DFT results

compound & space group & system & experimental value & theory & remark & result \\
\hline
tetragonal PtWZr6 & I4/mmm, no. 139 & under 1.5 GPa & - & r2SCAN & - & lowest Γ-point phonon frequency excluding acoustic modes (imaginary reported as negative) 100.9 cm-1 \\
cadmium(II) telluride (CdTe) & - & biaxially strained by +2% in the (110) plane & - & r2SCAN & - & E_strain 5.779 meV/atom; average in-plane stress (σ_xx + σ_yy)/2 (tensile > 0) 1.304 GPa \\
orthorhombic hydrogen iodide (HI) & Cmc21, no. 36 & under 1 GPa & - & PET-OMAD-S+D3(BJ) (machine-learned potential) & - & lowest Γ-point phonon frequency excluding acoustic modes (imaginary reported as negative) 43.33 cm-1 \\
wurtzite BeO & P63mc & +1% biaxial strain in the (10-10) plane & unstrained BeO (wurtzite, P63mc): band gap 10.6 eV & DD-RSH-CAM & - & computed lowest direct band-gap energy E_dir 11.74 eV \\
monoclinic ordered AgInTe1.5Se0.5 & C2, no. 5 & - & - & SevenNet-0 (machine-learned potential) & - & volume 33.6 Å³/atom \\
rhombohedral In4Cu2Ni & R-3m, no. 166 & constrained to the NiAu2In4 lattice & - & optB86b-vdW & - & average DOS within approximately ±0.2 eV of the Fermi level 0.469 states/eV per atom \\
hexagonal Al3In2CuSc3 & P-62m, no. 189 & - & - & LDA+SOC & doubtful: it includes the strain energy of another functional's geometry & heat of formation -0.46 eV atom⁻¹ \\
orthorhombic Cu2CdTi6 & Fmmm, no. 69 & - & - & LDA (VWN) & doubtful: it includes the strain energy of another functional's geometry & formation energy referenced to the I4/mmm phases of Ti2Cd and Ti2Cu 53.85 meV/atom \\
trigonal Au2MgBaSi2 & P-3m1, no. 164 & - & - & r2SCAN & - & average DOS within approximately ±0.2 eV of the Fermi level 0.403 states/eV per atom; direction-averaged Drude plasma frequency 4.601 eV; Drude plasma frequency for light polarized in the basal plane 4.960 eV; (ρλ)_avg over directions 15.57 10⁻¹⁶ Ω m²; ρ_0λ within the basal plane 14.15 10⁻¹⁶ Ω m² \\
rhombohedral NiFe2Mn & R-3m, no. 166 & - & - & MEAM (force field) & without LO-TO splitting & highest Γ-point phonon frequency 259 cm-1 \\
orthorhombic CuPt2Ir & Pmmm, no. 47 & - & - & HSE06 & - & volume 14.1 Å³/atom \\
alpha-germanium(II) telluride & R3m, no. 160 & +1% strain applied along the [1-100] axis & - & HSE06 & - & computed lowest direct band-gap energy E_dir 1.018 eV; E_strain 0.574 meV/atom; longitudinal stress in uniaxial tension (+) or compression (−) 0.668 GPa \\
monoclinic AuAgBa2O4 & C2/m, no. 12 & +2.25% shear deformation between [100] and [001] & - & HSE06 & - & lowest Γ-point phonon frequency excluding acoustic modes (imaginary reported as negative) 45.40 cm-1 \\
tetragonal Ga2PdRu & P4/mmm, no. 123 & - & - & PBEsol & - & C33 270.9 GPa; C44 80.64 GPa; Poisson's ratio ν_H in the Hill approximation 0.343; longitudinal sound velocity v_l (polycrystalline) 5.270 km s⁻¹; transverse sound velocity v_t of the polycrystalline aggregate 2.579 km s⁻¹; Debye characteristic temperature from elastic data 360.1 K \\
cubic AlGaPdRu & F-43m, no. 216 & - & - & MACE-MPA-0 (machine-learned potential) & - & longitudinal sound velocity v_l (polycrystalline) 5.600 km s⁻¹; transverse sound velocity v_t of the polycrystalline aggregate 2.766 km s⁻¹; Debye characteristic temperature from elastic data 384.8 K \\
triclinic PbPt10Ge & P-1, no. 2 & - & - & PBEsol & - & average DOS within approximately ±0.4 eV of the Fermi level 0.766 states/eV per atom \\